CsFeBP3O11 (Pnma): calculated and measured properties

Volume. Calculations give 13.8 Å³/atom with r²SCAN+U. Measurements give 13.38 Å³/atom (293 K, diffraction).